We ran DFT (PBEsol) on monoclinic Si₃Ge₄ (C2/m) and found that its volume is 21.7 Å³ per atom.
When tetragonal UNI (P4/nmm) is calculated with r2SCAN+D3(BJ), the net magnetic moment is 0.67 μB per atom.
When a (001) slab of TiNiAl₂ (about 12 Å thick (on the ordered crystal's own axes)) is calculated with optB86b-vdW, the density of states within about 0.2 eV of the Fermi level is 0.792 states/eV per atom.
We ran DFT (PBEsol) on Ca substituting for La in rhombohedral LaAlO3 (R-3c) (1 in 8) and found that its substitution energy is 3.49 eV.
We ran DFT (r2SCAN) on orthorhombic AlGa₄Sb₃Se₃ (Pmm2) and found that its hole mass (harmonic mean over directions) is 0.237 m_e and its energy of mixing from Al5Sb3Se3 and Ga5Sb3Se3 in the Pmm2 structure is 28.44 meV/atom.
When trigonal Li₃AcBi₂ (P-3m1) is calculated with hybrid DFT (HSE06), the computed smallest direct gap is 1.155 eV and the hole mass (harmonic mean over directions) is 0.203 m_e.
When rhombohedral BaSrRhGe (R3m) is calculated with PET-MAD-S 1.6 (machine-learned potential), the formation energy is -0.59 eV per atom.
We ran r2SCAN+rVV10 on cubic AlSb (F-43m) and found that its computed widest gap near the Fermi level is 1.442 eV and its computed gap between filled and empty levels is 1.442 eV. Experimentally, it has a band gap of 1.6 eV.